Measurements on Mo6Co7 (R-3m) find a volume of 12.90 Å³/atom (diffraction). r2SCAN gives rhombohedral Mo6Co7 [R-3m] (remark: doubtful) an average volume per atom of 12.8 Å^3/atom.
SevenNet-l3i5 (machine-learned potential) predicts that CoPt2Pd2 [I4/mmm] (at 10 GPa) has an average volume per atom of 13.9 Å^3/atom.
When TaSe2 (P63mc) is measured, the volume is 21.75 Å³/atom (diffraction). rev-vdW-DF2 gives 4Hc-TaSe2 an average volume per atom of 21.9 Å^3/atom.
PET-OMAD-S (machine-learned potential) predicts that tetragonal Rb2CdSiTe4 [I-42m] has an average volume per atom of 33.9 Å^3/atom.
HISS predicts that hexagonal MoCoGaC [P-6m2] has an average volume per atom of 11.4 Å^3/atom.
r2SCAN predicts that orthorhombic NiPdIn2 [Pmm2] (-0.5% biaxial strain in the (001) plane) has an average volume per atom of 16.2 Å^3/atom.
PBEsol gives Fr2KAlCl6 [Fm-3m] an average volume per atom of 29.8 Å^3/atom.
PET-OMAD-S+D3(BJ) (machine-learned potential) predicts that tetragonal NaHSe [P4/nmm] has an average volume per atom of 18.9 Å^3/atom.
In experiments on SrZrO3 (Pnma) at ambient pressure, the volume is 13.79 Å³/atom (diffraction). rigid-ion Morse (force field) predicts that tetragonal perovskite SrZrO3 (at 3 GPa) has an average volume per atom of 13.9 Å^3/atom.
PET-OMat-S (machine-learned potential) predicts that Sb2GaP2As [Immm] (at 10 GPa) has an average volume per atom of 19.2 Å^3/atom.
TPSS gives tetragonal MnIn [P4/mmm] an average volume per atom of 17.1 Å^3/atom.
r2SCAN gives cubic Rb2AgLuF6 [Fm-3m] an average volume per atom of 18.4 Å^3/atom.
r2SCAN predicts that tetragonal Nb5Se4 [I4/m] (-0.75% uniaxial strain along [100]) has an average volume per atom of 18.9 Å^3/atom.
r²SCAN+rVV10 predicts that Ba6IrO [P-31m] has an average volume per atom of 46.7 Å^3/atom.
PBEsol predicts that orthorhombic Cs4Ag2AsP [Amm2] has an average volume per atom of 34.3 Å^3/atom.
r2SCAN gives tetragonal Y5NiTe4 [I4/m] an average volume per atom of 28.5 Å^3/atom.